N12 gives rocksalt beryllium monoxide a calculated energy gap of 8.77 eV. In the lab, BeO (P63mc) shows a band gap of 10.6 eV.
MACE-MPA-0 (machine-learned potential) predicts that titanium(III) nitride (space group Pm3̄m) has a volume of 11.7 Å3/atom. As measured, TiN (Fm-3m) has a volume of 9.51 Å³/atom (diffraction).
DFT (r2SCAN) gives W₃Pt (space group Pm3̄n) ((001) biaxial strain, ε = +2%) a volume of 16.2 Å3/atom.
BEEF-vdW predicts that CdZn₂O₃ (space group P3m1) has an E_f of -1.30 eV per atom.
DFT (r2SCAN) predicts that Cs2InCrCl6 (space group Fm-3m) (on the lattice of Cs2InCrBr6) has a maximum site-projected spin moment of 2.889 μB.
MACE-MPA-0 (machine-learned potential) predicts that Mo₃Rh₂Cu₃ (space group R32) has a bulk modulus B of 222 GPa.
PET-OMat-S (machine-learned potential) predicts that K₃SbO₄ (space group P4̄3n) ((001) biaxial strain, ε = -1.5%) has an energy difference ΔE with respect to the unstrained lattice of 2.068 meV/atom and a ⟨σ_∥⟩ (tension positive) of -1.066 GPa.
DFT (r2SCAN) predicts that Cs₄Rb₄ZnHgBi₄ (space group C2/m) (at 1.5 GPa) has a CBM effective mass of 0.26 m_0.